[PBE] NaLi2N3C3O3 (Cm): formation energy per atom = -1.01 eV atom⁻¹
[PBE] NbO2 (niobium dioxide) (P63/mmc) (remark: doubtful: it includes the strain energy of another functional's geometry): formation energy per atom = -2.26 eV atom⁻¹ [observed: NbO2 (I41/a): formation enthalpy -795 kJ/mol, or -2.747 eV/atom (298 K)]
[MACE-MPA-0 (machine-learned potential)] LuGaO3 (R3c): formation energy per atom = -2.87 eV atom⁻¹
[r2SCAN] KNaNiF6 (F-43m): formation energy per atom = -2.40 eV atom⁻¹
[PBE] L12 Pd3Sn (Pm-3m): formation energy per atom = -0.50 eV atom⁻¹
[MACE-MPA-0 (machine-learned potential)] Ga2Al2NAsP2 (Cm): formation energy per atom = -0.50 eV atom⁻¹
[PBE] β-brass (CuZn): formation energy per atom = -0.08 eV atom⁻¹ [observed: formation enthalpy -24.1 kJ/mol (ordered)]
[PBE] InGaSbAs (R3m): formation energy per atom = -0.13 eV atom⁻¹
[LDA] HP3-silicon disulfide (remark: doubtful: it includes the strain energy of another functional's geometry): formation energy per atom = -0.74 eV atom⁻¹ [observed: SiS2 (Ibam): formation enthalpy -0.8658 eV/atom (298 K)]
[PBE+D3] Zn5S4Se (R3m) (remark: doubtful: it includes the strain energy of another functional's geometry): formation energy per atom = -0.84 eV atom⁻¹
[PBEsol] NaAgCl2 (P4/mmm): formation energy per atom = -1.14 eV atom⁻¹
[PBEsol+D3] InAlO3 (R3c) (remark: doubtful: it includes the strain energy of another functional's geometry): formation energy per atom = -2.43 eV atom⁻¹
[PET-OMat-S (machine-learned potential)] CdZnSSe (R3m): formation energy per atom = -0.65 eV atom⁻¹
[LDA] ordered W0.5Mo0.5O2 (Cm) (remark: doubtful: it includes the strain energy of another functional's geometry): formation energy per atom = -2.28 eV atom⁻¹
[MACE-MPA-0 (machine-learned potential)] NiAgCu2 (P21/m): formation energy per atom = 0.14 eV atom⁻¹
[PBEsol] ordered Si0.5Ge0.5 (R-3m): formation energy per atom = 0.02 eV atom⁻¹
[PBEsol] AlInGaAs3 (Cc): formation energy per atom = -0.31 eV atom⁻¹
[PBEsol] Ag3CuI4 (P-43m): formation energy per atom = -0.33 eV atom⁻¹
[vdW-DF-cx] KPb2 (Fd-3m) (remark: doubtful: the k-mesh, or the interpolation on it, may be too coarse): formation energy per atom = -0.24 eV atom⁻¹
[MACE-MPA-0 (machine-learned potential)] Sc2TiSiO7 (Cm): formation energy per atom = -3.39 eV atom⁻¹
[WC] ferroelectric lithium niobate: formation energy per atom = -2.78 eV atom⁻¹ [observed: formation enthalpy -1342 kJ/mol (rhombohedral, powder, 298 K, oxide melt solution calorimetry with thermochemical cycle)]
[MACE-MPA-0 (machine-learned potential)] ordered AlAs0.4Sb0.6 (I-4m2): formation energy per atom = -0.26 eV atom⁻¹
[PBEsol+D3(BJ)] AlIn2GaAs2P2 (Cmm2): formation energy per atom = -0.24 eV atom⁻¹
[r2SCAN] orthorhombic palladium monosilicide (remark: doubtful: it includes the strain energy of another functional's geometry): formation energy per atom = -0.51 eV atom⁻¹ [observed: formation enthalpy -54 kJ/mol, or -0.28 eV/atom]